Formula & Space group & System & Functional & Remark & V/N [Å^3/atom] & observed \\
\hline
RhW3 & Immm & - & PBEsol & - & 15 & - \\
Ga5PAsSb3 & R3m & under biaxial strain of -1.6% in the (10-10) plane & r²SCAN & - & 25 & - \\
NiAs-type barium oxide & P63/mmc & - & SG4 & - & 20 & - \\
GaAu6Sr4Si & Fmm2 & - & SCAN+rVV10 & - & 24 & - \\
Au2RhZr & P4/mmm & - & LDA & - & 17 & - \\
SrH2S2 & P-3m1 & - & PET-MAD-S 1.6+D3(BJ) (machine-learned potential) & - & 22 & - \\
InPbCsCl6 & P312 & uniaxially strained by -0.8% along [11-20] & r²SCAN & - & 37 & - \\
CuAuSb2 & Amm2 & - & PBEsol & - & 23 & - \\
Co2LiSn & Fm-3m & - & PBEsol & - & 13 & - \\
EuMnCoP2 & I-4m2 & - & r²SCAN & doubtful: it relaxed to a cell whose proportions differ from the given one's by over 8% & 17 & - \\
ZnCd3Se2Te2 & R3m & - & PBEsol0 & - & 29 & - \\
HgYCsBr6 & P312 & P = 1 GPa & r²SCAN & - & 38 & - \\
ordered Pd2Si0.5Ge0.5 & Imma & - & r2SCAN+SOC & - & 15 & - \\
SnSiGe3O9 & C2 & - & HISS & - & 12 & - \\
AlBiO3 & Amm2 & - & PBEsol & - & 11 & - \\
alpha-quartz silica & - & - & PET-OMat-S+D3(BJ) (machine-learned potential) & - & 13 & volume 12.58 Å³/atom (298 K, diffraction) \\
BeCd2SSe2 & P3m1 & - & r2SCAN+rVV10 & - & 23 & - \\
lithium thiophosphate & I-42m & - & PBEsol & - & 19 & - \\
Mg4O3S & I-42m & P = 12 GPa & BEEF-vdW & - & 12 & - \\
BaAu2SiTe4 & I222 & - & HSE06 & - & 34 & - \\
TiTa3Zr2N6 & R32 & - & HSE06 & - & 11 & - \\
2H-CuInO2 & P63/mmc & - & PET-MAD-S 1.6 (machine-learned potential) & - & 14 & CuInO2 (R-3m): volume 13.60 Å³/atom (diffraction) \\
GdSiO & C2/m & -1% uniaxial strain along [11-20] & HSE06 & - & 18 & - \\
ordered Ge1.5Si1.5C & Cm & - & PBEsol & - & 15 & - \\